Calculated properties

Calculations on AgAl3As2Te2 (#115) (under biaxial strain of +0.8% in the (100) plane) with r2SCAN meta-GGA yield a volume of 26.9 Å³/atom.

With DFT (PBEsol), we obtain for Cd5HgZn2Se8 (#156) a volume of 26.7 Å³/atom.

With DFT (PBEsol), we obtain for GeSi3 (#10) (under biaxial strain of -1.5% in the (010) plane) a volume of 20.2 Å³/atom.

With vdW-DF3-opt1, we obtain for Ba2SrLa3Ca6 (I4mm) (+3% biaxial strain in the (110) plane) a volume of 43.0 Å³/atom.

With HISS, we obtain for Zn2Y2Cu2As3P (Cm) a volume of 19.1 Å³/atom.

With r2SCAN+D3(BJ)-ATM, we obtain for SrCa3Sn2O8 (#6) a volume of 13.4 Å³/atom.

With HSE06 hybrid DFT, we obtain for Rb2SeI6 (#225) a volume of 42.9 Å³/atom.

Calculations on TaMoPt2Al4 (Pmmm) with r2SCAN+SOC yield a volume of 15.2 Å³/atom.

With HSE06 hybrid DFT, we obtain for Zr3In (#194) a volume of 22.4 Å³/atom. As measured, Zr3In (Pm-3m) has a volume of 22.18 Å³/atom (diffraction).

With DFT (PBEsol), we obtain for Ge2SeTe (#25) a volume of 24.2 Å³/atom.

With rVV10, we obtain for ytterbium oxide chloride (#166) a volume of 18.7 Å³/atom.

With PET-MAD-S 1.6 (machine-learned potential), we obtain for Zr2Ti3WC6 (P4/mmm) a volume of 11.2 Å³/atom.

With r2SCAN meta-GGA, we obtain for Nb2TiSiC4 (P3m1) (+1.6% uniaxial strain along [11-20]) a volume of 13.0 Å³/atom.

With r2SCAN meta-GGA, we obtain for Mg2Cd3ZnO6 (C2) a volume of 17.0 Å³/atom.

With r2SCAN+SOC, we obtain for NaCaLuH6 (P-6) a volume of 10.7 Å³/atom.

Calculations on TaPd (#129) (under biaxial strain of +1.5% in the (001) plane) with EAM (force field) yield a volume of 17.2 Å³/atom.

Calculations on HfGe2 (Cmcm) (-2% uniaxial strain along [001]) with r2SCAN meta-GGA yield a volume of 17.7 Å³/atom. Experimentally, unstrained HfGe2 (Cmcm) has a volume of 18.03 Å³/atom (diffraction).

With rSCAN, we obtain for LaIr (#194) a volume of 25.1 Å³/atom.

With PET-OMAD-S (machine-learned potential), we obtain for RbBaP (F-43m) a volume of 38.1 Å³/atom.

Calculations on MgZn2In2Se6 (P1) with PBEsol+D3 yield a volume of 24.8 Å³/atom.

Calculations on AcF2I (#164) (-2.4% uniaxial strain parallel to [1-100]) with r2SCAN+D3(BJ) yield a volume of 23.9 Å³/atom.

With HSE06 hybrid DFT, we obtain for Pb3Si4Ge (#6) a volume of 27.1 Å³/atom.

Calculations on V2MoRu (#123) with r2SCAN+SOC yield a volume of 13.8 Å³/atom.

With HSE06 hybrid DFT, we obtain for KLiS (#194) a volume of 22.8 Å³/atom.